Calculated properties

Q: What does r2SCAN+DMFT at 600 K with a fixed double counting, paramagnetic give for Cu2Sb-type manganese aluminum germanide (double counting: fixed, kelvin: 600)?
A: The calculated paramagnetic-phase band gap from dynamical mean-field theory is 0.0 eV.
In experiments on MnAlGe (P4/nmm), the band gap is 0 eV (metallic, no gap).